First-principles data

Compound & Space group & System & Method & Remark & Result & measured \\
\hline
MnPbRhTi & F$\bar{4}$3m, cubic & - & RPA@r²SCAN & - & heat of formation -0.18 eV atom⁻¹ & - \\
Zr2PtSi2 & Immm & - & GGA-PBEsol & - & heat of formation -1.12 eV atom⁻¹ & - \\
Rh2O3(II)-type Ga$_2$O$_3$ & - & (100) biaxial strain, ε = +2% & GGA-PBEsol & - & total energy per atom referenced to zero strain 7.393 meV atom⁻¹; mean in-plane stress (negative in compression) 6.120 GPa & - \\
AuCNiY$_2$ & P4/mmm, tetragonal & - & GGA-PBEsol & - & heat of formation -0.59 eV atom⁻¹ & - \\
Br$_3$I$_2$InTl$_4$ & C2/m, monoclinic & - & r²SCAN & - & calculated band-gap energy 2.08 eV & - \\
BiIn & P4/nmm, tetragonal & (001) biaxial strain, ε = +2.4% & HSE & - & lowest q = 0 optical phonon frequency ν$_{opt}$ (minus sign if imaginary) 40.38 cm⁻¹ & - \\
TiTaNi2Al4 & Pmm2 & - & r²SCAN & - & longest Ni–X distance (X = first-shell neighbor) 2.890 Å & - \\
As$_3$GaP$_2$Sb$_4$ & I$\bar{4}$m2, tetragonal & - & GGA-PBEsol & - & lowest q = 0 optical phonon frequency ν$_{opt}$ (minus sign if imaginary) -34.10 cm⁻¹ & - \\
Bi$_3$InSe$_3$Te$_3$ & R3m, rhombohedral & - & HSE06+D3(BJ) & - & calculated band-gap energy 0.86 eV & - \\
AgHfTi & P4/nmm, tetragonal & - & HSE03 & - & cell volume per atom 18.9 Å^3/atom & - \\
CsAuTeSe2 & C2/c & - & GGA-PBEsol & - & heat of formation -0.46 eV atom⁻¹ & - \\
V4GaSiN2 & P-6m2 & - & r²SCAN & doubtful & room-temperature resistivity 72.6 micro-ohm cm & - \\
AuNaPbSe$_2$ & P2/c, monoclinic & - & GGA-PBEsol & - & CBM effective mass 0.27 m_e & - \\
AuPdZn & I4mm, tetragonal & (001) biaxial strain, ε = +1.5% & GGA-PBEsol & - & lowest q = 0 optical phonon frequency ν$_{opt}$ (minus sign if imaginary) 102.0 cm⁻¹ & - \\
Al$_3$CuIr$_2$Y$_3$ & P$\bar{6}$2m, hexagonal & cell parameters taken from Y$_3$Ni$_2$CuAl$_3$ & r²SCAN & - & ρ$_{ph}$(300 K) in the ab plane 51.55 micro-ohm cm; c-axis ρ$_e$-ph at 300 K 14.64 micro-ohm cm; electron-phonon coupling parameter 0.461; mean free path of electrons at 300 K 5.740 nm & - \\
Ga2AsSb & P3m1 & - & PET-OMAD-S (machine-learned potential) & - & cell volume per atom 25.6 Å^3/atom & - \\
Cl$_4$MoOTl & C2, monoclinic & - & r²SCAN & - & harmonic average of the effective mass of holes over crystal directions 1.098 m_e; highest spin magnetic moment among all atomic sites 0.467 μ_B & - \\
CdGa2GeO6 & P-3m1 & - & TASK & - & CBM effective mass 0.40 m_e & - \\
BeSTe$_2$Zn$_2$ & P6$_3$mc, hexagonal & (11$\bar{2}$0) biaxial strain, ε = +1.5% & TASK & - & calculated band-gap energy 1.58 eV & - \\
Al2AsSb & P-4m2 & -1.2% biaxial strain in the (001) plane & SCAN+rVV10 & - & cell volume per atom 25.5 Å^3/atom & - \\
chalcostibite CuS$_2$Sb & Pnma, orthorhombic & (001) biaxial strain, ε = -2.4% & DD-r²SCANH & - & calculated min. direct gap 1.730 eV & unstrained CuS2Sb (orthorhombic chalcostibite, Pnma): smallest direct gap = 1.41 eV (powder, UV-VIS-NIR diffuse reflectance) \\
SnSr$_4$Te$_5$ & I4/mmm, tetragonal & uniaxially strained by +1.5% along [001] & DD-RSH-CAM & - & calculated min. direct gap 1.196 eV & - \\
Pt2B & P63/mmc & - & r²SCAN+SOC & - & cell volume per atom 12.7 Å^3/atom & - \\
CeO$_4$Sn & P4/mmm, tetragonal & - & HSE & - & density 7.430 g/cc; average nearest-neighbour interatomic distance 2.244 Å; average distance between Ce and its 8 nearest neighbours 2.314 Å; average distance between Sn and its 8 nearest neighbours 2.230 Å & - \\
AgBiZn & C2/m, monoclinic & - & r²SCAN & - & lowest q = 0 optical phonon frequency ν$_{opt}$ (minus sign if imaginary) 36.89 cm⁻¹ & - \\
Li4SrAs2 & R-3m & - & GGA-PBEsol & - & bulk modulus K 40 GPa & - \\
CdHgMgS$_4$Zn & Pm, monoclinic & - & GGA-PBEsol & - & bulk modulus K 64 GPa & - \\
Al$_2$Cu$_2$NiRhTa$_2$ & P$\bar{4}$m2, tetragonal & - & GGA-PBEsol & without LO-TO splitting & highest-frequency Γ mode without LO–TO splitting 309 cm⁻¹ & - \\
AsHf$_2$Mg$_2$P$_3$ & Pm, monoclinic & - & GGA-PBEsol & - & N(E) within ~0.2 eV of E$_F$ 0.183 states/eV per atom & - \\
MoS$_6$SnW & Cm, monoclinic & uniaxially strained by -1% along [010] & rVV10 & - & cell volume per atom 20.3 Å^3/atom & - \\
SrSbAs & P3m1 & on the lattice of BaSbAs & HSE & - & N(E) within ~0.2 eV of E$_F$ 0.251 states/eV per atom & - \\
Ag$_2$AsBa$_2$Sn & P$\bar{6}$m2, hexagonal & - & GGA-PBEsol & - & calculated band-gap energy 0.00 eV & - \\